When MnTe (hexagonal NiAs type, P63/mmc) is measured, the ordered moment is 4.8 μB (for Mn, neutron diffraction). Within DFT (PBE), manganese telluride (MnTe) (space group R-3m, No. 166) is found to have a largest spin moment on one atom of 3.903 μB.